Task: estimate the HSE06 result for PbCs₂Te₂ (space group Ibam, No. 72) (+1.2% biaxial strain in the (001) plane) (remark: doubtful).
Answer: electron band mass 1.17 m_e

Task: estimate the PBEsol result for CsCdInCl6 (space group P312).
Answer: computed VBM–CBM gap 3.64 eV

Task: estimate the LDA result for AlB2-type zirconium boride (-2% uniaxial strain along [0001]).
Answer: electronic DOS in a window of about ±0.2 eV centered on the Fermi energy 0.112 states/eV per atom, E(ε) − E(0) 5.593 meV per atom and stress along the uniaxial loading direction (positive for tension) -8.692 GPa

Task: estimate the HSE06 result for lead thiosilicate (space group P2₁/m, No. 11) (remark: doubtful: two programs disagree under PBEsol).
Answer: orientationally averaged effective hole mass (harmonic average) 0.635 m_e

Task: estimate the r2SCAN result for Cu₄Fe₂SeS₃ (space group Cm, No. 8).
Answer: electronic DOS in a window of about ±0.2 eV centered on the Fermi energy 0.429 states/eV per atom

Q: What does HSE06 give for CoCaSb₂ (space group P4/nmm, No. 129) (at 4 GPa)?
A: The computed VBM–CBM gap is 0.00 eV.

Q: What does PBEsol give for orthorhombic silver aluminium oxide (+0.5% uniaxial strain along [010])?
A: The volume is 12.7 Å³/atom.
Experimentally, unstrained AgAlO2 (Pna21) has a volume of 12.73 Å³/atom (diffraction).

Task: estimate the HSEsol result for Ga₂AlIn₃P₃Sb₃ (space group P31m, No. 157) (P31m order with 33% unlike pairs) (remark: doubtful: it includes the strain energy of another functional's geometry).
Answer: relative energy vs. the P31m ordering with 67% heteroatomic pairs 0.344 meV per atom

Q: What does HSEsol give for HgMgSeTe (space group Pmm2, No. 25)?
A: The computed direct band gap is 1.156 eV.

Task: estimate the MVS result for Ni₇Co (space group Fm-3m, No. 225) (-1.5% biaxial strain in the (001) plane, other dimensions held).
Answer: net magnetization 0.90 Bohr magnetons per atom

Q: What does r2SCAN+rVV10 give for C6H10N4O (space group P-1) (remark: doubtful)?
A: The orientationally averaged effective hole mass (harmonic average) is 5.241 m_e.

Q: What does PBEsol give for Pd₃Fe₅Cr₂ (space group P2/m, No. 10) (+1.12% shear strain between [001] and [010]) (remark: doubtful)?
A: The net magnetization is 0.87 Bohr magnetons per atom.

Q: What does r2SCAN give for CuNa₂F₄ (space group P2₁/c, No. 14) (+1.2% biaxial strain in the (010) plane)?
A: The distance from fluorine to the furthest atom in its first coordination sphere is 1.944 Å.

Q: What does PBEsol+DMFT give for VSi₂C₃ (space group Cmc2₁, No. 36) (Cmc21 order with 33% unlike pairs)?
A: The largest long-lived d-shell local moment in the paramagnetic state is 0.254 μB, the largest instantaneous d-electron local moment is 1.752 μB and the quasiparticle mass enhancement is 1.256.

Q: What does PBEsol give for Zn₂Au₄ScMg (space group R-3m, No. 166) (R-3m order with 50% unlike pairs)?
A: The volume is 16.7 Å³/atom.

Task: estimate the HISS result for CdMgGe (space group F-43m, No. 216) (+1.5% uniaxial strain along [111]) (remark: doubtful: the gap is so narrow that the bands may be crossed or inverted).
Answer: computed direct band gap 0.671 eV